DFT results

With r²SCAN, we obtain for CdO6SnTi2 in R-3 a formation energy of -2.54 eV atom⁻¹.
Calculations on Ba3CuGe5 in P31m with r²SCAN+rVV10 yield a formation energy of -0.61 eV atom⁻¹.
With PBE, we obtain for Sc5MnSi4 in C2/m a formation energy of -0.69 eV atom⁻¹.
With r²SCAN+rVV10, we obtain for CsHg2Br5 in Pmmn a formation energy of -0.93 eV atom⁻¹.
With PBE, we obtain for DyMg7 in Cmcm a formation energy of -0.04 eV atom⁻¹.
With r²SCAN+U, we obtain for Ca4O5U in R-3m a formation energy of -3.09 eV atom⁻¹.
Calculations on K4O4Pt in C2/m with r²SCAN yield a formation energy of -1.28 eV atom⁻¹.
With r²SCAN, we obtain for Ba2BiO6Y in I4/m a formation energy of -2.67 eV atom⁻¹.
With r²SCAN+U, we obtain for Fe3MgO5 in Cmcm a formation energy of -1.89 eV atom⁻¹.
With r²SCAN, we obtain for Cs5Cd2Tl11 in Amm2 a formation energy of -0.18 eV atom⁻¹.
Calculations on VSbO5 in C2/c with r²SCAN yield a formation energy of -1.98 eV atom⁻¹.
Calculations on ordered K0.2Na0.8Cl in I4/mmm with r²SCAN+rVV10 yield a formation energy of -2.14 eV atom⁻¹.
Experiment gives Bi2O2Se (I4/mmm) a formation enthalpy of -437.7 kJ/mol, or -0.9072 eV/atom (298 K, temperature dependence of measured decomposition pressure). Calculations on Bi2O2Se (bismuth oxyselenide) in C2/m with r²SCAN+rVV10 yield a formation energy of -1.03 eV atom⁻¹.
Calculations on Cs2CrCl4 (cesium tetrachlorochromate(II)) in Cmce with r²SCAN+U+rVV10 yield a formation energy of -1.95 eV atom⁻¹.
With r²SCAN, we obtain for BN3OSi2 in R32 a formation energy of -1.66 eV atom⁻¹.
With r²SCAN+U, we obtain for F6FeMg in I4/mmm a formation energy of -2.72 eV atom⁻¹.
With r²SCAN, we obtain for H6TiV2 in Immm (spin-unpolarized) a formation energy of -0.33 eV atom⁻¹.
Calculations on Hf5O13Sc2 in P1 with r²SCAN yield a formation energy of -3.77 eV atom⁻¹.
With r²SCAN, we obtain for MnO3V-I a formation energy of -2.40 eV atom⁻¹.
Calculations on Lu2Mg3Y in P4/mmm with r²SCAN yield a formation energy of -0.07 eV atom⁻¹.
Calculations on Br4CuHgLi in I-4 with r²SCAN yield a formation energy of -0.82 eV atom⁻¹.
Calculations on AuCs3O4Pd in P1 with r²SCAN+rVV10 yield a formation energy of -1.03 eV atom⁻¹.
Calculations on H4MgSc in P4/mmm with r²SCAN yield a formation energy of -0.45 eV atom⁻¹.
Calculations on LiMg2N2Na in P4/nmm with r²SCAN yield a formation energy of -0.55 eV atom⁻¹.